Computed values

- Ag (Fm-3m): WC cell volume per atom 16.8 A^3/atom [experimental value: volume = 17.06 Å³/atom (diffraction)]
- CuPd (P4/mmm), (3,3) superlattice: PBE cell volume per atom 13.7 A^3/atom [experimental value: CuPd (Pm-3m): volume = 13.34 Å³/atom (diffraction)]
- LaYNi2C4 (Pmm2), (1,1) superlattice: PBE cell volume per atom 13.2 A^3/atom
- Ni2SnBi (P-6m2), (1,1) superlattice: r2SCAN cell volume per atom 18.0 A^3/atom
- InGaSb2 (P3m1): PBEsol cell volume per atom 31.6 A^3/atom
- CeCu2SiGe (I4mm): SevenNet-l3i5 (machine-learned potential) cell volume per atom 16.9 A^3/atom
- Co2PdPtNi4 (P2/m), 2 + 2 superlattice: PBEsol cell volume per atom 11.7 A^3/atom
- Zr2HfCN2 (I4/mmm): PET-OMat-S (machine-learned potential) cell volume per atom 12.3 A^3/atom